DFT results

| Crystal | Symmetry | System | Theory | Magnetic moment per atom [Bohr magnetons per atom] | measured |
|---|---|---|---|---|---|
| Ru9Hg3BC2 | P-3m1 | - | AM05 | 0.0 | - |
| (111)-oriented Co3Pt surface | Pm-3m, #221 | 8.3 Å film | r2SCAN | 1.5 | - |
| O4TiV | Cmmm, #65 | - | AM05 | 0.2 | - |
| fcc cobalt metal | - | - | LDA | 1.5 | net moment 1.75 μB/atom (extrapolated to 0 K, by extrapolation from cubic alloys) |
| MgCuClBr3 | Cm | sheet, 1 layer | PBE+D3(BJ) | 0.2 | - |
| (001)-oriented chromous fluoride surface | P2_1/c, #14 | 11.8 Å film | r2SCAN | 1.3 | - |
| (11-20)-oriented AuCrS2 surface | R-3m, #166 | 7.1 Å film | r2SCAN | 0.8 | - |
| CoS2 | Pa-3 | - | PBE | 0.3 | saturation moment per atom 0.3033 μB (pyrite, single crystal, magnetometry) |
| (0001)-oriented Mn3Sn surface | P6_3/mmc, #194 | 6.4 Å film | PBEsol | 1.5 | - |
| (110)-oriented Co2SnZn surface | P4/mmm, #123 | 8.6 Å film | PBEsol | 0.0 | - |
| (010)-oriented CoFe3 surface | Cmmm, #65 | 4.0 Å film | PBE | 2.5 | - |
| (11-20)-oriented L11 CoPt surface | R-3m, #166 | 5.3 Å film | PBEsol | 1.2 | - |